Calculated properties

1T-Nb2CS2 (space group P-3m1), sheet, 3 ML by r2SCAN meta-GGA => average DOS within approximately ±0.2 eV of the Fermi level 0.278 states/eV per atom
LiI (space group Fm-3m), (001) surface, 5.9 Å film by DFT-LDA (remark: doubtful: it includes the strain energy of another functional's geometry) => surface energy 0.17 J/m2
GaInAsSb (space group R3m), (11-20) face, slab thickness = 4.3 Å by WC => E_vac − E_VBM 4.99 eV
Hf6C5 (space group C2/m), (110) face, slab thickness = 4.7 Å by DFT (PBEsol) (remark: doubtful: it includes the strain energy of another functional's geometry) => surface energy 3.15 J/m2
IrO2 (space group P42/mnm), neutral Ir monovacancy (V_{Ir}), periodic cell with 24 atoms by BLYP => average DOS within approximately ±0.4 eV of the Fermi level 0.572 states/eV per atom
In2TeSe (space group R3m), sheet, 1 layer by DFT-LDA => calculated lowest direct bandgap 1.100 eV
RuCaN2 (space group R3m), neutral N monovacancy (V_{N}) (4-fold site), supercell size: 28 atoms, reference: pure elements by PET-MAD-S 1.6 (machine-learned potential) => ΔE_f 0.39 eV
ZrSiC2 (space group P3m1), (11-20) surface, 6.6 Å film by PBE0@PBE => calculated electronic band gap 1.54 eV
MoWC (space group P3m1) by DFT (PBEsol) => heat of formation -0.09 eV per atom
cubic Rb2S, I on the S site (I_{S}), 12.5% I doping by B3LYP (remark: doubtful: the k-mesh, or the interpolation on it, may be too coarse) => calculated widest DOS gap near the Fermi level E_F 2.230 eV, calculated ε(lowest unoccupied) − ε(highest occupied) 0.000 eV, M_tot per cell 1 Bohr magnetons, maximum atom-resolved spin moment 0.009 Bohr magnetons
Co2AgCu4 (space group C2/m) by PET-OMat-S (machine-learned potential) => lowest zone-center optical phonon frequency (negative if imaginary) 82.88 cm^-1
Sn2Rb2O3 (space group R-3m) by DFT (PBE) (remark: doubtful) => average high-frequency dielectric constant 4.741, long-wavelength index of refraction (isotropic average) 2.177
chalcopyrite MgSiN2 by PBE0 => calculated widest DOS gap near the Fermi level E_F 5.499 eV, calculated ε(lowest unoccupied) − ε(highest occupied) 5.499 eV [observed: MgSiN2 (wurtzite-type superstructure, orthorhombic, Pna21): band gap 5.6 eV (powder, X-ray absorption and emission spectroscopy)]
SnAuLu (space group F-43m) by PET-OMAD-S (machine-learned potential) => frequency of the highest optical mode at Γ in the computed cell 154.4 cm^-1
MoTaSe4 (space group P-6m2), neutral Se monovacancy (V_{Se}) (next to 3 Ta), supercell size: 24 atoms, reference: pure elements by PET-OMat-S (machine-learned potential) (remark: doubtful: it includes the strain energy of another functional's geometry) => ΔE_f 2.61 eV
Ta2AgSb3 (space group P-4m2), Hg on the Ag site (Hg_{Ag}), substituted fraction x = 1/4 by DFT (PBE) (remark: doubtful: it includes the strain energy of another functional's geometry) => ΔE_sub 0.22 eV
Pt (space group R-3m), neutral interstitial C atom (C_{i}), (111) biaxial strain ε = +2.4%, 27-atom cell, relative to the pure elements by DFT-LDA (remark: doubtful) => ΔE_f 1.84 eV
TiZrO4 (space group I-4m2), (100) face, slab thickness = 5.8 Å by DFT (PBEsol) => E_vac − E_CBM 4.09 eV
PdNiGaAs (space group Pmn21), Pt substituting for Pd, 1 in 8 by PET-OMAD-S (machine-learned potential) => ΔE_sub -0.04 eV
Ti3Hf (space group P4/mmm), (110) face, slab thickness = 4.2 Å by r²SCAN+SOC => E_vac − E_F 3.98 eV
CdZn4S4Se (space group Cm) by PET-MAD-S 1.6 (machine-learned potential) => bulk modulus B 69 GPa
Mo3B2 (space group P4/mbm), neutral Mo vacancy (12-fold site), 30-atom cell by DFT (PBE) => average DOS within approximately ±0.4 eV of the Fermi level 0.510 states/eV per atom
Ni2Ti2GeSi (space group Pmn21), (100) face, slab thickness = 3.6 Å by DFT (PBE) => E_vac − E_VBM 4.23 eV
ZnHgS2 (space group R3m), (11-20) face, slab thickness = 6.0 Å by DFT (PBE) => surface energy 0.26 J/m2